Computed values

We ran HSEsol on MgNiO3 [Pnma] and found that its calculated direct gap Eg,dir is 1.179 eV.
We ran HSE06+D3(BJ) on a sheet of Y2OBr2 [C2/m] (2 layers) and found that its calculated direct gap Eg,dir is 0.545 eV.
We ran HSEsol on InAl2P2As(0 1 0) surface [Cm] (4.0 Å thick film) and found that its calculated direct gap Eg,dir is 2.921 eV.
When RaGaAs(11-20) surface [P3m1] (13.1 Å thick film) is calculated with HISS, the calculated direct gap Eg,dir is 0.880 eV.
We ran rVV10 on TiGeTe6 [C2/m] and found that its calculated direct gap Eg,dir is 0.320 eV.
We ran HSE06 on Ga2AlPAs2(0 1 0) surface [Imm2] (17.8 Å thick film) and found that its calculated direct gap Eg,dir is 2.184 eV.
We ran HSE06 on CsRbAuCl(11-20) surface [R3m] (9.6 Å thick film) and found that its calculated direct gap Eg,dir is 3.198 eV.
When a (11-20)-oriented film of CdInSbSe (thickness: approx. 9 Å, indexing: ordered cell, substitution: P for outermost Sb) is calculated with HSE06, the calculated direct gap Eg,dir is 1.736 eV.
We ran N12-SX on CsAlH2(1 0 0) surface [Cmcm] (5.9 Å thick film) and found that its calculated direct gap Eg,dir is 0.853 eV.
When In2SnTeO8 [Cmmm] is calculated with mTASK, the calculated direct gap Eg,dir is 2.268 eV.
When Sn2BiSbTe5(0 1 0) surface [Cm] (9.3 Å thick film) is calculated with rSCAN, the calculated direct gap Eg,dir is 0.209 eV.
When ordered In0.5Ga0.5Sb(1 1 0) surface [Pmc2_1] (7.7 Å thick film) is calculated with GW (G₀W₀@PBEsol), the calculated direct gap Eg,dir is 1.413 eV. When bulk In0.5Ga0.5Sb (alloy, F-43m) is measured, the band gap is 0.34 eV.
We ran HSE12 on the (001) surface of NaAsS2 [C2/c] (8.2 Å film) and found that its calculated direct gap Eg,dir is 2.114 eV. As measured, bulk NaAsS2 (P21/c) has a band gap of 2.23 eV.
When YBiO2I2 [P4mm] is calculated with HSE06+D3, the calculated direct gap Eg,dir is 3.194 eV.
When Al3PAs2 [P6_3mc] is calculated with GGA-PBEsol, the calculated direct gap Eg,dir is 1.777 eV.
When YCuSTe [P2_1/c] is calculated with HSE06, the calculated direct gap Eg,dir is 1.184 eV.
We ran GGA-PBEsol on AcAt3(0001) surface [P6_3/m] (7.4 Å thick film) and found that its calculated direct gap Eg,dir is 2.171 eV.
We ran HSE12s on Cu2HgGeSSe3(0 1 0) surface [Cm] (16.1 Å thick film) and found that its calculated direct gap Eg,dir is 1.298 eV.
We ran r2SCAN+rVV10 on the (11-20) surface of BeZn3Se4 [R3m] (9.7 Å film) and found that its calculated direct gap Eg,dir is 2.642 eV.
We ran rVV10 on a nanosheet of ordered SnS1.5Te0.5 [C2/m] (number of layers: 1) and found that its calculated direct gap Eg,dir is 0.500 eV.
We ran HSE06 on ordered In0.75Ga0.25P0.25As0.75(0 1 0) surface [Cm] (8.4 Å thick film) and found that its calculated direct gap Eg,dir is 1.690 eV.
We ran HSEsol on PbFI [P4/nmm] and found that its calculated direct gap Eg,dir is 2.473 eV.
We ran HISS on CaHgBr2 [R-3m] and found that its calculated direct gap Eg,dir is 4.275 eV and its hole conductivity effective mass (directional harmonic mean) is 1.243 m0.
We ran GW (G₀W₀@r2SCAN) on rock-salt lithium iodide and found that its calculated direct gap Eg,dir is 6.438 eV. Experiment gives it a band gap of 5.9 eV.
We ran GW (G₀W₀@PBEsol) on a nanosheet of CaSn2S5 [Pmmn] (3 layers thick) and found that its calculated direct gap Eg,dir is 2.700 eV.
When ordered MgS0.5Se0.5 [Pmmn] is calculated with r²SCAN, the calculated direct gap Eg,dir is 2.665 eV.
We ran N12 on the (11-20) surface of MgPbS2 [R-3m] (3.9 Å film) and found that its calculated direct gap Eg,dir is 3.029 eV.
We ran HSE06 on ordered Cs0.5Rb0.5LaO2(11-20) surface [P-6m2] (5.6 Å thick film) and found that its calculated direct gap Eg,dir is 2.242 eV.
We ran r2SCAN+D3(BJ) on a sheet of PdSe6I2 [P-1] (2 layers) and found that its calculated direct gap Eg,dir is 1.076 eV.
We ran GGA-PBEsol on ScCuSnS3(1 1 0) surface [Cmc2_1] (3.6 Å thick film) and found that its calculated direct gap Eg,dir is 1.599 eV.
We ran vdW-DF3-opt1 on Tl4InBr5(1 0 0) surface [I4/m] (5.2 Å thick film) and found that its calculated direct gap Eg,dir is 2.404 eV.
When black orthorhombic caesium lead triiodide(0 1 0) surface (9.5 Å thick film) is calculated with LDA, the calculated direct gap Eg,dir is 2.698 eV.